DFT results

1. YCu2Zn3 (P6/mmm), Cd atom occupying a Cu lattice site, site fraction 1/12: r²SCAN a-axis length 5.140 Å, unit-cell parameter c 4.176 Å, average distance from the dopant site to its 6 nearest neighbors 2.664 Å, per-atom volume change ΔV/V0 1.849 %
2. TiPd2Zn (I4/mmm), Cd substituting for Zn, 20% Cd: r²SCAN a-axis length 3.982 Å, unit-cell parameter c 7.477 Å, average distance from the dopant site to its 12 nearest neighbors 2.804 Å, per-atom volume change ΔV/V0 1.972 %
3. K2Hg2SO3Cl4 (P21/m): HSE a-axis length 9.762 Å, b-axis lattice constant 6.088 Å, unit-cell parameter c 10.36 Å [experiment: a = 9.532, b = 5.959, c = 10.176 Å (on the paper's own axes)]
4. layered LiCrO2, P atom occupying an O lattice site, site fraction 1/14: r²SCAN (remark: not the ground state) a-axis length 2.965 Å, unit-cell parameter c 14.62 Å, average distance from the dopant site to its 6 nearest neighbors 2.302 Å, per-atom volume change ΔV/V0 5.626 %
5. Sc2CoAl4Ge2 (I4/mmm): r²SCAN a-axis length 4.013 Å, unit-cell parameter c 18.77 Å
6. CdSnO3 (R32): r²SCAN a-axis length 5.586 Å, unit-cell parameter c 14.43 Å
7. L12 PtCu3, Re atom occupying a Pt lattice site, site fraction 1/8: r²SCAN a-axis length 3.681 Å, average distance from the dopant site to its 12 nearest neighbors 2.587 Å, per-atom volume change ΔV/V0 -0.145 %
8. GaAl3As3Sb (Amm2), Be atom occupying an Al lattice site (next to 2 As and 2 Sb), site fraction 1/12: r²SCAN a-axis length 4.028 Å, b-axis lattice constant 8.185 Å, unit-cell parameter c 11.65 Å, average distance from the dopant site to its 4 nearest neighbors 2.358 Å, per-atom volume change ΔV/V0 -1.869 %
9. AuCu5 (Cmmm): r²SCAN a-axis length 3.687 Å, b-axis lattice constant 11.03 Å, unit-cell parameter c 3.692 Å
10. Ag3Zn3In (P6_3/m): r²SCAN a-axis length 7.583 Å, unit-cell parameter c 4.676 Å, density ρ 9.049 g/cm³, ⟨dNN⟩ 2.722 Å, minimum distance between any two atoms 2.689 Å
11. Zr2PdAl3 (R-3m), Ti substituting for Zr, 1 in 8: r²SCAN a-axis length 5.324 Å, unit-cell parameter c 12.57 Å, average distance from the dopant site to its 16 nearest neighbors 3.098 Å, per-atom volume change ΔV/V0 -1.176 %
12. RbCaBrI2 (P2_1/m): HSE a-axis length 9.517 Å, b-axis lattice constant 4.710 Å, unit-cell parameter c 9.877 Å